Simulation summary

1. Cs2CdSn3Se8 (space group P212121, No. 19): r2SCAN meta-GGA volume per atom 35.4 Å³ per atom [expt.: volume 33.44 Å³/atom (293 K, diffraction)]
2. LiYbW2O8 (space group P2/c, No. 13): r²SCANh volume per atom 11.9 Å³ per atom [expt.: volume 11.82 Å³/atom (diffraction)]
3. B2 ScPt (space group Pm-3m, No. 221): vdW-DF2 volume per atom 19.3 Å³ per atom [expt.: volume 17.48 Å³/atom (diffraction)]
4. C-type yttrium oxide: revTPSS volume per atom 15.0 Å³ per atom [expt.: volume 14.81 Å³/atom (diffraction)]
5. AsSeI (space group P21/c, No. 14): r2SCAN meta-GGA volume per atom 32.9 Å³ per atom [expt.: volume 30.09 Å³/atom (diffraction)]
6. antimony pentoxide (Sb2O5) (space group C2/c, No. 15): HSE06 hybrid DFT volume per atom 11.5 Å³ per atom [expt.: volume 11.37 Å³/atom (diffraction)]
7. CeWO4Cl (space group Pc): revPBE volume per atom 16.9 Å³ per atom [expt.: volume 15.78 Å³/atom (298 K, diffraction)]
8. thio-LISICON Li4GeS4: revPBE volume per atom 19.8 Å³ per atom [expt.: volume 18.59 Å³/atom (diffraction)]